* hafnium monosilicide (Fm3̄m, No. 225): LDA (remark: without LO-TO splitting) highest optical phonon frequency at Γ 361 cm^-1
* Tl₃NbSe₄ (I4̄3m, No. 217), at the lattice parameters of Tl₃VSe₄: GGA-PBE (remark: without LO-TO splitting) highest optical phonon frequency at Γ 306 cm^-1
* MgZn₂O₃ (I4̄m2, No. 119), (001)-plane biaxial strain: +1.2%: rigid-ion Morse (force field) lowest ω_opt(Γ) (< 0 if imaginary) 145.0 cm^-1
* palladium monoantimonide (P6₃/mmc, No. 194), input structure: wurtzite (B4): GGA-PBE (remark: doubtful: it includes the strain energy of another functional's geometry) E − E(P63/mmc) 270.7 meV/atom
* plumbous chloride, 2D form: GGA-PBE E_vac − E_CBM 4.30 eV
* CuPt-ordered InGaSb₂ (R3m, No. 160): PET-OMat-S (machine-learned potential) atomic volume 33.3 Å³/atom
* Cd₄HgS₂Te₃ (Cm, No. 8), ε_biax = +2% in the (100) plane, all other strains zero: GGA-PBE (remark: doubtful) E_strain 6.227 meV/atom
* InAl₂Sb₃ (P3m1, No. 156): GW (G0W0 from PBE) calculated E_gap 0.96 eV
* Sn₄SiC₃ (P3m1, No. 156): GGA-PBEsol ΔEf 1.04 eV/atom
* elemental iron (I4/mmm, No. 139): CHGNet 0.3.0 (machine-learned potential) atomic volume 10.7 Å³/atom; vs measured: Fe (Im-3m): volume 11.78 Å³/atom (diffraction)
* θ-aluminum(III) oxide (C2/m, No. 12), +1% uniaxial deformation along [010]: PBE0 calculated minimum direct energy gap 7.229 eV; vs measured: unstrained Al2O3 (hR10, R-3c): band gap 8.7 eV (ceramic, >99% purity)
* lead monoselenide, 2D form, biaxial in-plane strain ε = +4.8%: optB88-vdW E_vac − E_CBM 3.56 eV
* TiSi₂O₆ (C2, No. 5): HSE06+D3(BJ)-ATM calculated E_gap 6.10 eV
* MgNiO₂ (R3̄m, No. 166), (0001)-plane biaxial strain: +1.2%: MACE-MPA-0 (machine-learned potential) atomic volume 9.8 Å³/atom
* Cd2ZnF6 (Immm): rev-vdW-DF2 (remark: doubtful) direction-averaged hole mass mh (harmonic mean) 3.211 m_0
* lonsdaleite elemental silicon, +1% uniaxial deformation along [11̄00]: GW (G0W0 from PBE) calculated minimum direct energy gap 1.507 eV; vs measured: unstrained Si (Fd-3m): smallest direct gap 3.5 eV (single crystal, approximate)
* Li₄CaCdSn₂ (R3̄m, No. 166): GGA-PBE ΔEf -0.39 eV/atom
* Cu₂GaScO₄ (P3̄m1, No. 164), at the lattice parameters of Cu₂GaAlO₄: GGA-PBEsol lowest ω_opt(Γ) (< 0 if imaginary) 21.52 cm^-1, ⟨ε∞⟩ 6.545
* Fe2PtCo (I4/mmm): GGA-PBEsol ΔEf -0.07 eV/atom
* Zn2SnGeO6 (R3): rigid-ion Morse (force field) atomic volume 10.4 Å³/atom
* HfSnO₄ (P4̄m2, No. 115): revTPSS (remark: doubtful: it includes the strain energy of another functional's geometry) ΔEf -2.60 eV/atom
* titanium(IV) carbide (P3m1, No. 156): rVV10 crystal density 4.343 g/cc, mean NN distance 1.917 Å, unit-cell edge length a 2.922 Å, lattice parameter c 9.288 Å, avg. 1NN shell distance (Ti site) 2.043 Å; vs measured: TiC (Fm-3m): density 4.9 g/cm³ (fibre)
* IrWO₅ (Amm2, No. 38), (001)-plane biaxial strain: +1.6%: GGA-PBEsol atomic volume 13.4 Å³/atom
* Nb₃Ir (Pm3̄n, No. 223): LDA atomic volume 16.4 Å³/atom; vs measured: volume 16.89 Å³/atom (diffraction)
* In₂AlP₂As (Imm2, No. 44): GW (G0W0 from PBE) calculated E_gap 1.75 eV
* Sc₄AlN₅ (R3̄m, No. 166), (0001)-plane biaxial strain: +2.4%: GGA-PBEsol atomic volume 11.0 Å³/atom
* SrCaCr₂F₁₀ (I4/mmm, No. 139): r²SCAN maximum local spin moment 2.880 μ_B
* AuNi₂ (I4/mmm, No. 139), NSP calculation: GGA-PBEsol total energy minus that of the run with ferromagnetic starting moments 17.84 meV per Ni atom
* γ-TiCu, at p = 6 GPa: GGA-PBE unit-cell edge length a 3.078 Å, lattice parameter c 5.851 Å, crystal density 6.677 g/cc, mean NN distance 2.570 Å, shortest bond length from Ti to its first coordination sphere 2.608 Å, largest Ti–ligand distance in the first coordination shell 3.121 Å; vs measured: TiCu (amorphous) at ambient pressure: density 6.25 g/cm³; TiCu (B11, P4/nmm) at ambient pressure: a = 3.108 Å
* In₃GaSe₄ (P3m1, No. 156): PBE+D3(BJ) conduction-band effective mass 0.07 m_0
* Li2CaSrH6 (P4/mmm): GGA-PBEsol (remark: doubtful) conduction-band effective mass 0.42 m_0
* ThAu (Cmcm, No. 63), (001)-plane biaxial strain: -3%: GGA-PBEsol average DOS within approximately ±0.2 eV of the Fermi level 1.022 states/eV per atom, mean carrier speed at the Fermi energy 3.273 10⁵ m/s, E_strain 18.02 meV/atom, avg. in-plane stress (+ = tension) -4.044 GPa